* SnLa2SrO6 (space group R3, rhombohedral), -1% biaxial strain in the (0001) plane: GW (G0W0 from r²SCAN) theoretical smallest direct gap 5.819 eV
* tin selenide (SnSe) (space group I4/m, tetragonal), at 2 GPa: GGA-PBEsol (remark: doubtful: the gap is so narrow that the bands may be crossed or inverted) theoretical smallest direct gap 0.726 eV [experiment: SnSe (orthorhombic layered Pmcn, Pnma) at ambient pressure: smallest direct gap 1.05 eV (300 K, polarised white-light reflection/transmission)]
* SnCd2MgO4 (space group Imm2, orthorhombic): HSE theoretical smallest direct gap 2.135 eV
* α-quartz silica (space group P3221, trigonal), +1.5% shear strain between [0001] and [11-20]: DD-r²SCANH theoretical smallest direct gap 10.66 eV [experiment: unstrained SiO2 (P42/mnm): optical gap 8.75 eV (single crystal, 290 K, optical absorption threshold)]
* Al2Ga5As5Sb2 (space group R3m, rhombohedral), +1.5% uniaxial strain along [0001]: HSE theoretical smallest direct gap 0.321 eV
* chalcopyrite cadmium silicon arsenide: r²SCAN theoretical smallest direct gap 1.089 eV [experiment: band gap 1.55 eV (chalcopyrite, 298 K, direct)]
* Hg6S5Se (space group P31m, trigonal): HSE theoretical smallest direct gap 0.331 eV
* MgSn2O3 (space group C2/m), -1% biaxial strain in the (001) plane: HSE06+D3 theoretical smallest direct gap 2.697 eV, hole mass (harmonic mean over directions) 1.042 m_e, energy relative to the unstrained cell 1.915 meV/atom, mean in-plane stress, positive in tension -1.640 GPa
* orthorhombic GeS (space group Pnma): DFT-LDA (remark: doubtful: it relaxed to a cell whose proportions differ from the given one's by over 8%) theoretical smallest direct gap 0.950 eV [experiment: smallest direct gap 1.6 eV (single crystal, room-temperature absorption)]
* α-N (space group Pa-3), -2.4% uniaxial strain along [110]: rVV10 theoretical smallest direct gap 7.011 eV [experiment: N2 (Pa-3): optical gap 8.5 eV (film, 6 K, VUV absorption)]
* Ag5PO4F2 (space group Amm2), -1.5% uniaxial strain along [100]: HSE theoretical smallest direct gap 2.023 eV, energy relative to the unstrained cell 0.751 meV/atom, uniaxial stress, positive in tension -1.071 GPa
* lithium barium orthosilicate (Li2BaSiO4) (space group I-42m, tetragonal), +2% biaxial strain in the (100) plane: HSE theoretical smallest direct gap 6.337 eV, median energy of the optical transitions 12.55 eV
* SrS3 (space group Aea2), -2.4% biaxial strain in the (001) plane: r²SCAN theoretical smallest direct gap 1.411 eV
* 2H-TaLiSe2 (space group P63/mmc, hexagonal): LDA (VWN) theoretical smallest direct gap 1.525 eV
* SnCdLi2S4 (space group I-42m, tetragonal): HSE theoretical smallest direct gap 3.054 eV, hole mass (harmonic mean over directions) 0.607 m_e [experiment: SnCdLi2S4 (Pmn21): band gap 3.26 eV (powder, diffuse reflectance)]
* BaCF (space group C2/m, monoclinic): HSE03 theoretical smallest direct gap 4.484 eV